Calculated properties

According to r2SCAN+rVV10, TiSnS4 in P-3m1 (remark: without LO-TO splitting) has a top optical phonon of 379 cm-1. According to DFT-PBEsol, In6AlP3Sb4 in R3m (at 0.5 GPa) (remark: without LO-TO splitting) has a top optical phonon of 319 cm-1. At the DFT-PBEsol level, a sheet of WTe2 (remark: without LO-TO splitting) shows a top optical phonon of 249 cm-1. According to PBEsol+D3, NaCl-type CsF (biaxially strained by +3% in the (001) plane) (remark: without LO-TO splitting) has a top optical phonon of 150 cm-1. Measurements on CsF (Fm-3m) find a highest zone-centre phonon of 127 cm⁻¹ (film, far-infrared transmission). At the DFT-r2SCAN level, GaAl2AsSb2 in Imm2 (remark: without LO-TO splitting) shows a top optical phonon of 351 cm-1. According to DFT-PBEsol, WC-type TaC in P-6m2 (remark: without LO-TO splitting) has a top optical phonon of 524 cm-1. At the GFN1-xTB (tight binding) level, NaCl-type AgI (remark: without LO-TO splitting) shows a top optical phonon of 52 cm-1. Measurements on AgI (P63mc) find a highest zone-centre phonon of 112 cm⁻¹ (nanostructure, Raman scattering). According to PET-MAD-S 1.6 (machine-learned potential), NbMo3N4 in P2/m (remark: without LO-TO splitting) has a top optical phonon of 559 cm-1. According to WC, MgAg2 in Cmcm (at 12 GPa) (remark: doubtful: it relaxed to a cell whose proportions differ from the given one's by over 8%; without LO-TO splitting) has a top optical phonon of 333 cm-1. According to MACE-MPA-0 (machine-learned potential), B2 CoGa in Pm-3m (remark: without LO-TO splitting) has a top optical phonon of 208 cm-1. At the SevenNet-l3i5 (machine-learned potential) level, Li2InSn in Fm-3m (using the Li2InPb cell parameters) (remark: without LO-TO splitting) shows a top optical phonon of 218 cm-1. At the DFT-PBE level, rhombohedral KNbO3 (uniaxial strain ε = +1% along [0001]) (remark: without LO-TO splitting) shows a top optical phonon of 596 cm-1. Experimentally, unstrained KNbO3 (R3m) has a highest zone-centre phonon of 600 cm⁻¹ (A1(TO) frequency).